compound, symmetry, case, theory, remark, theoretical widest gap near the Fermi level [eV], theoretical gap between filled and empty levels [eV], experimental value
ordered Mo₀.₅W₀.₅S₂, P6̄m2, "neutral W_Mo, 24-atom supercell at +1.6% (0001) epitaxial strain", rev-vdW-DF2, -, 0.725, 0.725, "undoped Mo0.5W0.5S2 (alloy, P63/mmc): band gap 1.4 eV (photoluminescence at ambient conditions)"
SnSi5C6, P3m1, "neutral Si vacancy (site 2 of 5), 48-atom cell", r2SCAN, "doubtful: the moment doesn't fit the electron count, so bands are partly filled on this k-mesh", 0.387, 0.000, -